Computed values

* nickel(II) tungstate (space group P2/c, #13), pH: 5, window: pH: a Pourbaix diagram (r2SCAN+U, with tabulated energies of ions and oxides) aqueous decomposition free energy ΔG$_{pbx}$ at 1.23 V and pH 5 0.03 eV/atom, dissolved plus gaseous atom fraction on an O- and H-free basis (pH = 5, E = 1.23 V) 100 %, volume ratio of oxygen-containing solid products to the parent phase at pH 5 and 1.23 V 0.0